First-principles data

| formula | space group | system | method | volume [Å³ per atom] | experiment |
|---|---|---|---|---|---|
| rhombohedral ZnGeN2 | R-3m | +1% biaxial strain in the (10-10) plane | r2SCAN | 9.7 | unstrained ZnGeN2 (Pna21): volume = 11.40 Å³/atom (diffraction) |
| monoclinic BaCF | C2/m | -1.2% biaxial strain in the (001) plane | PBEsol | 20.6 | - |
| CuPt-ordered GaAlAs2 | R3m | - | LDA | 22.2 | - |
| tetragonal PtPd3Mn4 | I4/mmm | - | PBEsol | 13.9 | - |
| L12 CrNi3 | - | - | WC | 10.8 | - |
| orthorhombic In4GaAsSb4 | Imm2 | -2.4% biaxial strain in the (001) plane | PBEsol | 31.3 | - |
| tetragonal AgAlSiSe4 | I-4 | -2% uniaxial strain along [001] | r2SCAN | 24.7 | - |
| trigonal TaV3Ge2C2 | P3m1 | - | LDA | 11.9 | - |
| Sc3InN4 | Pm-3m | at 1.5 GPa | OFR2 | 11.6 | - |
| cubic TaNiGa | F-43m | +2% biaxial strain in the (001) plane | B1WC | 15.5 | - |
| tetragonal MgAg2SiSe4 | I-42m | +3% uniaxial strain along [001] | HSE06 | 25.5 | - |
| orthorhombic Ca2MgS3 | Immm | - | PBEsol | 20.7 | - |